First-principles data

Q: What does BEEF-vdW give for I4 Nb1 Zn1 (space group C2/m)?
A: The calculated bandgap energy is 0.00 eV.

Task: estimate the r2SCANh result for zinc-blende beryllium telluride.
Answer: calculated bandgap energy 2.83 eV
As measured, BeTe (F-43m) has a band gap of 2.8 eV (zinc blende, 300 K, indirect, optical reflection).

Task: estimate the r2SCAN meta-GGA result for Mo2 Se6 W1 (space group P-6m2) (under biaxial strain of +3% in the (0001) plane).
Answer: calculated bandgap energy 0.70 eV

Q: What does DFT-LDA give for Hf1 Ni1 Si4 Zr2 (space group Pm) (under biaxial strain of -1.5% in the (010) plane)?
A: The calculated bandgap energy is 0.00 eV.

Task: estimate the HSE06 hybrid DFT result for silver gallium ditelluride (space group P-4m2).
Answer: calculated bandgap energy 0.51 eV
Measurements on AgGaTe2 (I-42d) find a band gap of 1.32 eV.

Task: estimate the HSE06 hybrid DFT result for Al6 As1 N2 P3 (space group Cm).
Answer: calculated bandgap energy 1.18 eV

Q: What does WC give for ScGa3N4 (space group P-43m)?
A: The calculated bandgap energy is 2.28 eV.

Q: What does HSE06 hybrid DFT give for Bi1 C2 Pb3 Y8 (space group Amm2)?
A: The calculated bandgap energy is 0.00 eV.

Q: What does HSE06 hybrid DFT give for HP2-SiS2 (space group P21/c)?
A: The calculated bandgap energy is 3.89 eV.

Task: estimate the GW (G0W0@HSE06) result for Si2PN3 (space group P21) (on the lattice of Ge2PN3).
Answer: calculated bandgap energy 2.94 eV

Task: estimate the r2SCAN meta-GGA result for Ge3 Y1 (space group Cmcm) (P = 8 GPa).
Answer: calculated bandgap energy 0.00 eV

Q: What does HSE06 hybrid DFT give for cubic quadruple perovskite LaMn7O12 (P = 4 GPa)?
A: The calculated bandgap energy is 0.00 eV.

Task: estimate the PBEsol+D3(BJ) result for As2 Cd1 Na4 (space group R-3m) (under biaxial strain of -1.2% in the (0001) plane).
Answer: calculated bandgap energy 0.36 eV

Q: What does HSE12s give for Hf1 Mg1 Pt1 Zn1 (space group P-42m)?
A: The calculated bandgap energy is 0.00 eV.

Q: What does r2SCAN+rVV10 give for Co2 Si2 Y1 (space group I4/mmm) (P = 10 GPa)?
A: The calculated bandgap energy is 0.00 eV.

Task: estimate the DFT (PBEsol) result for Au1 O2 Sm1 (space group R-3m).
Answer: calculated bandgap energy 0.00 eV

Q: What does HSE06 hybrid DFT give for MgNiAg4Si2S8 (space group Amm2) (remark: doubtful)?
A: The calculated bandgap energy is 1.36 eV.

Task: estimate the HSEsol result for ordered ZnIn1.5Al0.5O4 (space group R-3m).
Answer: calculated bandgap energy 3.20 eV

Q: What does r2SCAN meta-GGA give for Co1 Fe3 Mn1 Pt1 (space group Pmm2)?
A: The calculated bandgap energy is 0.00 eV.

Task: estimate the HSE06 hybrid DFT result for BaCu2Ga5 (space group Immm).
Answer: calculated bandgap energy 0.00 eV

Task: estimate the HSE06 hybrid DFT result for ordered GaAs0.8Sb0.2 (space group R-3m).
Answer: calculated bandgap energy 0.00 eV

Q: What does HSE12 give for Ag4 Mg1 Ti1 (space group Cmmm) (uniaxially strained by -0.75% along [100])?
A: The calculated bandgap energy is 0.00 eV.

Q: What does GFN1-xTB (tight binding) give for Al1 B4 N5 (space group I-4)?
A: The calculated bandgap energy is 4.82 eV.

Q: What does B3PW91 give for Ga1 In1 O6 W1 (space group P-31c)?
A: The calculated bandgap energy is 4.44 eV.

Task: estimate the HSE12 result for Al1 Cu3 Nb1 (space group Cmcm) (uniaxially strained by -1.5% along [001]).
Answer: calculated bandgap energy 0.00 eV

Task: estimate the PBEsol+DMFT result for F6 Mn2 Pb1 (space group P-31m) (at the lattice parameters of PbCo2F6).
Answer: calculated bandgap energy 5.71 eV

Q: What does HSE06 hybrid DFT give for Br4 Hg1 Ti2 (space group C2/m)?
A: The calculated bandgap energy is 0.72 eV.

Q: What does r2SCAN50 give for cubic spinel germanium(IV) nitride (-2.4% equibiaxial strain in (110), other strain components zero)?
A: The calculated bandgap energy is 6.37 eV.

Task: estimate the GW (G0W0@r2SCAN) result for ordered Sn1.5Si1.5N4 (space group C2).
Answer: calculated bandgap energy 2.84 eV

Q: What does rev-vdW-DF2 give for ZrVW (space group Imma) (+2.4% uniaxial strain along [001])?
A: The calculated bandgap energy is 0.00 eV.

Task: estimate the HSE06+D3(BJ) result for Bi1 P4 Sb3 Te4 (space group P1).
Answer: calculated bandgap energy 0.55 eV

Q: What does DFT (PBEsol) give for Sc2Ir4SnGe (space group P4/nmm)?
A: The calculated bandgap energy is 0.00 eV.